First-principles data

According to DFT (PBE), H4 Mg2 Mo1 O10 W1 (P1) has a mean distance from W to its 4 nearest neighbours of 1.799 Å.

According to DFT (r2SCAN), Nb1 Ti5 (Cm) has a density of states within about 0.2 eV of the Fermi level of 1.115 states/eV per atom.

According to DFT (PBE), the Al1 Ga1 O3 (0001) surface (R-3) (13.4 Å thick film) has a computed band gap of 3.50 eV. As measured, Al1 Ga1 O3 (alloy, R-3c) has a band gap of 6.45 eV (film, XPS energy-loss onset).

At the DFT (r2SCAN) level, the O6 Te1 Tl6 (0001) surface (R-3) (11.2 Å thick film) shows an ionization potential of 4.55 eV.

According to SevenNet-0 (machine-learned potential), the (110) surface of NbFeSb (F-43m) (6.3 Å film) has a surface energy of 1.42 J/m².

According to PET-OMAD-S (machine-learned potential), Hg2 Mg2 S3 Se1 (R3m) has a formation energy of -0.76 eV per atom.

At the PBE+D3(BJ) level, a sheet of MoSeTe (P63mc) (3 layers) (remark: doubtful) shows an electron affinity of 5.25 eV.

At the DFT (PBEsol) level, copper-site nickel in Cu1 Ga1 I4 (I-4) (1 in every 5 substituted) shows a lattice constant a of 6.183 Å, a lattice constant c of 11.15 Å, a mean distance from the doped site to its 4 nearest neighbours of 2.522 Å and a change in volume per atom of -0.039 %.

At the DFT (PBEsol) level, oxygen-site nitrogen (3-fold site) in baddeleyite (ZrO2) (1 in every 16 substituted) shows a lattice constant a of 5.150 Å, a lattice constant b of 5.224 Å, a lattice constant c of 5.282 Å, a mean distance from the doped site to its 3 nearest neighbours of 2.133 Å and a change in volume per atom of 0.337 %.

According to rev-vdW-DF2, the Ag (1 1 1) surface (Fm-3m) (18.7 Å thick film) (remark: doubtful: it includes the strain energy of another functional's geometry) has a surface energy of 1.00 J/m². When Ag (Fm-3m) is measured, the mean surface energy is 1.14 J/m² (crystal-vapor).

At the DFT (PBEsol) level, a neutral palladium antisite on the zinc site in Al4 Pd1 Zn1 (R-3m) (24-atom supercell, referenced to the pure elements) shows a formation energy of -1.98 eV.

According to DFT (PBE), Cs2 F6 Zr1 (P-3m1) has a volume of 20.9 Å³ per atom. In the lab, it shows a volume of 19.81 Å³/atom (diffraction).

At the HSEsol level, a nanosheet of Mo1 S1 Te3 W1 (remark: doubtful) shows an electron affinity of 3.95 eV.

According to MACE-MPA-0 (machine-learned potential), Ga1 In1 S1 Se1 (R3m) (remark: doubtful: it includes the strain energy of another functional's geometry) has a formation energy of -0.53 eV per atom.

At the vdW-DF2 level, gallium-site germanium (site 2 of 2) in Ga1 In3 Se3 Te1 (P3m1) (16.7% Ge doping) (remark: doubtful) shows a net spin moment of the cell of 0.247 μB and a largest spin moment on one atom of 0.046 μB.

According to DFT (PBE), S substituting for Se (6-fold site) in Ba2Bi2O2Se3 (C2/m) (1 in 9) has a computed widest gap near the Fermi level of 1.462 eV and a computed gap between filled and empty levels of 1.462 eV.

According to DFT (PBEsol), YSe (I4/mmm) (under -2% of biaxial strain in the (001) plane) has a density of states within about 0.4 eV of the Fermi level of 0.477 states/eV per atom.

At the DFT (PBE) level, the Bi1 Ga2 Sb1 (1 1 0) surface (I-42d) (8.9 Å thick film) shows an electron affinity of 3.99 eV.

According to DFT (PBEsol), zirconium-site titanium in Zr2CS MAX phase (1 in every 16 substituted) has a substitution energy of 0.53 eV.

At the LAK level, Mo2 Nb2 S3 Se3 (Pm) (remark: doubtful: it includes the strain energy of another functional's geometry) shows a formation energy of -0.87 eV per atom.

At the SevenNet-l3i5 (machine-learned potential) level, the neutral cadmium vacancy in wurtzite CdTe (P6_3mc) (36-atom cell, Te-rich growth conditions) shows a formation energy of 0.43 eV.

According to HSE06@PBE, the Al1 Ga3 In2 N6 (10-10) surface (P31m) (4.9 Å thick film) has an ionization potential of 5.97 eV.

At the DFT (PBE) level, the neutral sulfur vacancy (site 5 of 7) in S7 Se1 W4 (Cm) (24-atom supercell, referenced to the pure elements) (remark: doubtful: it includes the strain energy of another functional's geometry) shows a formation energy of 2.86 eV.

At the DFT (PBE) level, tungsten-site niobium (site 1 of 3) in Mo1 O12 W3 (P4) (1 in every 6 substituted) shows a lattice constant a of 5.350 Å, a lattice constant c of 8.162 Å, a mean distance from the doped site to its 5 nearest neighbours of 1.936 Å and a change in volume per atom of 2.730 %.

At the PBE+D3(BJ) level, a nanosheet of Ce1 O2 S2 Zr1 (R3m) (1 ML) (remark: doubtful) shows an ionization potential of 7.32 eV.

At the PET-MAD-S 1.6 (machine-learned potential) level, Sn2PbGe5Te2Se6 (Cm) (remark: doubtful: it includes the strain energy of another functional's geometry) shows a formation energy of -0.22 eV per atom.

According to MACE-MPA-0 (machine-learned potential), the neutral zirconium vacancy (site 2 of 2) in Nb1 O8 Zr3 (Pmm2) (24-atom supercell, referenced to the pure elements) has a formation energy of 8.86 eV.

According to BKS (force field), the (1 1 0) surface of orthorhombic tridymite (SiO2) (C222_1) (4.4 Å thick film) has a surface energy of 1.39 J/m². Measurements on SiO2 (amorphous) find a mean surface energy of 0.26 J/m² (296 K, total surface energy, anhydrous, heat of solution).

According to PET-MAD-S 1.6 (machine-learned potential), strontium-site lanthanum in Ba3 S4 Sr1 (Pm-3m) (1 in every 4 substituted) has a substitution energy of 0.06 eV.

At the DFT-LDA level, the Co4 Cu1 (0 0 1) surface (Immm) (18.2 Å thick film) shows a net magnetic moment of 1.28 μB per atom.

At the DFT (PBE) level, LiGaS2 (I-42d) shows a formation energy of -1.04 eV per atom.

At the rVV10 level, the CuPt-ordered InAlP2 (11-20) surface (8.1 Å thick film) shows an electron affinity of 4.13 eV.